C5H18CeClO10 (P-1): theory against experiment

Volume. Experiment gives 9.37 Å³/atom (100 K, diffraction). Calculations give 8.92 Å³/atom with r²SCAN+rVV10.